compound	space group	method	computed band gap Eg [eV]	measured
tetragonal BaIn2Se4	I422, #97	hybrid DFT (HSE06)	2.84	BaIn2Se4 (Fddd): band gap = 2.62 eV (single crystal, 11 K, optical energy gap)